r2SCAN predicts that orthorhombic ZnAuAgPd2 (Cmcm) has a formation energy of -0.34 eV/atom. HSE06 predicts that W4AgRhAl6 (P-3m1) has a calculated E_gap of 0.00 eV. SevenNet-l3i5 (machine-learned potential) gives Fe3Pt4Cu (P4/mmm) a single-crystal elastic constant C44 of 66.09 GPa, a Poisson's ratio (Voigt–Reuss–Hill average) of 0.394, an isotropic aggregate V_P of 4.362 km/s, a transverse wave speed c_T in a polycrystalline solid of 1.826 km/s and a Debye temperature derived from elastic moduli of 255.1 K. HISS gives α-niobium dioxide a bulk modulus B of 263 GPa. Experimentally, it has a bulk modulus of 235.8 GPa (tetragonal, 298 K, adiabatic, Hill average from single-crystal constants, ultrasonic pulse). PBEsol predicts that cubic GeTe (Fm-3m) has a V/N of 25.8 Å³ per atom. As measured, it has a volume of 27.27 Å³/atom (diffraction). rev-vdW-DF2 predicts that trigonal Mo2WSe4Te2 (P3m1) (ε = +3.6% along [11-20], all other strain components zero) has a hole effective mass m_h* harmonically averaged over directions of 0.751 m0, a strain energy E_s of 12.91 meV per atom and a uniaxial stress (tension positive) of 4.924 GPa. r2SCAN gives TiNiAl6 (C2) (-2.4% uniaxial strain along [100]) an a-axis length of 8.616 Å, a b lattice parameter of 11.70 Å, a c-axis length of 7.671 Å, a density ρ of 3.822 g/cm3, an avg. NN distance r_NN of 2.652 Å and a shortest Al–X distance (X in the first shell) of 2.618 Å. r2SCAN predicts that rhombohedral HgCo4Sc3 (R-3m) (in the unit cell of Sc3Co4Zn) has a DOS near E_F (about ±0.2 eV) of 0.495 states/eV per atom. Stillinger-Weber (force field) gives monoclinic ZnHgSeTe (C2) (P1 site ordering, fraction of unlike pairs = 50%) a bulk modulus B of 58 GPa. PET-MAD-S 1.6+D3(BJ) (machine-learned potential) predicts that orthorhombic MgLi2Cl4 (Cmmm) has a bulk modulus B of 29 GPa. MACE-MPA-0 (machine-learned potential) gives tetragonal PdIr4Nb5 (P4/mmm) (-2% uniaxial strain parallel to [001]) a strain energy E_s of 6.396 meV per atom and a uniaxial stress (tension positive) of -6.303 GPa. PBEsol gives chalcopyrite-type CuPN2 (+2.4% biaxial strain parallel to (001)) an optical transition energy (median) of 7.173 eV, a strain energy E_s of 8.553 meV per atom and a half-trace of the in-plane stress tensor (compression negative) of 6.292 GPa. PBEsol predicts that AmP (R-3m) (remark: not the ground state) has a density ρ of 10.25 g/cm3, an avg. NN distance r_NN of 2.811 Å, an a-axis length of 3.984 Å and an avg. NN distance at the P site (6 neighbors) of 2.811 Å. HSE12s gives monoclinic ordered Hf0.5Ti0.5Te2 (P2/m) a calculated E_gap of 0.00 eV. HSE03 predicts that monoclinic SnNi6Sr2 (C2/m) (ε = +1% along [100], all other strain components zero) has a calculated E_gap of 0.00 eV. r2SCAN gives PdPtB (P2/m) (+2.25% biaxial strain in the (001) plane) a V/N of 13.1 Å³ per atom. HSE06 gives monoclinic MoZrTi2S8 (P2/m) (-2.25% uniaxial strain parallel to [100]) a calculated E_gap of 0.00 eV. rev-vdW-DF2 gives monoclinic NbTiVS6 (Cm) (-1.5% uniaxial strain parallel to [010]) an a-axis length of 17.09 Å, a b lattice parameter of 3.228 Å, a c-axis length of 6.235 Å, a density ρ of 3.890 g/cm3, an avg. NN distance r_NN of 2.407 Å and a shortest Ti–X distance (X in the first shell) of 2.402 Å. SCAN+rVV10 predicts that triclinic C12H16Cl2AgN4O8 (P-1) has a V/N of 9.4 Å³ per atom. N12 gives chalcopyrite zinc tin arsenide (+0.75% biaxial strain parallel to (001)) a strain energy E_s of 0.663 meV per atom and a half-trace of the in-plane stress tensor (compression negative) of 0.646 GPa. HSE06 gives tetragonal NiNb2 (P4/nmm) (in the unit cell of Nb2Pd) a DOS near E_F (about ±0.2 eV) of 0.752 states/eV per atom. HSE06 predicts that trigonal CdPb5S3Te3 (P3m1) has a strong optical absorption onset E_onset at 10 μm⁻¹ of 1.653 eV, a reflectivity at 589 nm of 50.94 %, a real part of the complex refractive index at 589 nm of 5.546, an extinction coefficient at 589 nm of 1.539, a real part of the complex refractive index at 193 nm of 1.188 and an extinction coefficient at 193 nm of 1.578. r2SCAN predicts that trigonal GaIn3PAs3 (P3m1) (-0.75% biaxial strain parallel to (0001)) has a calculated E_gap of 0.23 eV. rev-vdW-DF2 predicts that WMo2Se6 (P-6m2) (+3% biaxial strain in the (0001) plane, other dimensions held) has a hole effective mass m_h* harmonically averaged over directions of 0.954 m0, a strain energy E_s of 23.38 meV per atom and a half-trace of the in-plane stress tensor (compression negative) of 5.683 GPa.